Computed values

* anatase-type SnO<sub>2</sub>: vdW-DF-cx (remark: doubtful: it includes the strain energy of another functional's geometry) formation energy per atom -1.78 eV atom⁻¹ [lab value: SnO2 (rutile, P42/mnm): formation enthalpy -138.8 kcal/mol, or -2.006 eV/atom]
* GaS (R-3m), +2.4% uniaxial strain along [11-20]: HSE06+D3 calculated minimum direct band gap 2.415 eV, hole eff. mass (directional harmonic avg.) 0.489 m_0, elastic strain energy 4.368 meV/atom, uniaxial stress (tension positive) 2.551 GPa [lab value: GaS (3-layer polytype, R-3m): band gap 2.55 eV (film, room-temperature photoluminescence)]
* orthorhombic AgSbTe<sub>2</sub> (Cmmm): DFT (PBEsol) DOS near E<sub>F</sub> (about ±0.2 eV) 0.410 states/eV per atom
* orthorhombic ZnInPO (Pmc2<sub>1</sub>), -1.5% uniaxial strain along [100]: HSE06 hybrid DFT (remark: doubtful) calculated energy gap 0.33 eV
* trigonal RuCu<sub>3</sub>Al<sub>6</sub> intermetallic (P3m1): HSE06 hybrid DFT (remark: without LO-TO splitting) highest-frequency Γ mode without LO–TO splitting 393 1/cm
* cubic NbMn<sub>4</sub>Co intermetallic (F-43m): DFT (PBEsol) bulk modulus K 261 GPa
* trigonal cadmium mercury zinc telluride Cd<sub>3</sub>Hg<sub>2</sub>ZnTe<sub>6</sub> (P3m1), +0.8% biaxial strain in the (0001) plane: HSE06 hybrid DFT calculated energy gap 0.75 eV
* rhombohedral ZnInPTe (R3m): N12 hole eff. mass (directional harmonic avg.) 0.173 m_0, shear modulus (VRH average) 29.07 GPa, isotropic Young's modulus in the Voigt–Reuss–Hill (VRH) scheme 74.66 GPa, elastic stiffness constant C<sub>11</sub> 104.5 GPa, elastic stiffness constant C<sub>12</sub> 38.56 GPa
* face-centered cubic Rn: HSE12+SOC absorption edge at α = 10 μm⁻¹ 6.066 eV, reflectance at 589 nm 6.183 %, real refractive index (589 nm) 1.662, 589 nm extinction coefficient 0.000, real refractive index (193 nm) 2.103, 193 nm extinction coefficient 0.198
* tetragonal Zr<sub>2</sub>AuNiCu<sub>2</sub>In<sub>2</sub> (P-4m2): HSE06 hybrid DFT formation energy per atom -0.43 eV atom⁻¹
* monoclinic ordered BeSnP<sub>1.5</sub>As<sub>0.5</sub> (C2): PET-OMAD-S (machine-learned potential) mean atomic volume 20.1 Å³ per atom
* Mo2W2PdPt7 (Pmm2), -1.5% biaxial strain in the (001) plane: r2SCAN meta-GGA mean atomic volume 14.9 Å³ per atom